Computed values

r²SCAN run on Pt3Pd4Fe2 (space group C2/m, monoclinic) finished: volume per atom = 15 Å3/atom
r²SCAN run on Al2Co2YB (space group P4/mmm, tetragonal) finished: volume per atom = 14 Å3/atom
r2SCAN+rVV10 run on YAsS3 (space group Ama2, orthorhombic) finished: volume per atom = 27 Å3/atom
r²SCAN run on Cu (space group R-3m, rhombohedral) finished: volume per atom = 11 Å3/atom; vs measured: Cu (Fm-3m): volume 11.83 Å³/atom (diffraction)
r²SCAN run on IrCuCaO5 (space group P1, triclinic) finished: volume per atom = 12 Å3/atom
r2SCAN+rVV10 run on NaRb2BAs2 (space group C2/m, monoclinic) finished: volume per atom = 31 Å3/atom
r2SCAN+rVV10 run on ZnBa2SbSe5 (space group Cmc21, orthorhombic) finished: volume per atom = 28 Å3/atom
r²SCAN run on Au12Ag3Pt (space group P4/mmm, tetragonal) finished: volume per atom = 17 Å3/atom
r²SCAN run on AmBiRa2O6 (space group C2/m, monoclinic) finished: volume per atom = 17 Å3/atom
r2SCAN+rVV10 run on C3H8Cl4N2O2W (space group P21/c, monoclinic) finished: volume per atom = 13 Å3/atom; vs measured: volume 13.45 Å³/atom (100 K, diffraction)
r2SCAN+rVV10 run on Bi3Mg4 (space group I-43d, cubic) finished: volume per atom = 26 Å3/atom
r²SCAN run on LiGaSe2O6 (space group I-42d, tetragonal) finished: volume per atom = 14 Å3/atom; vs measured: volume 13.65 Å³/atom (173 K, diffraction)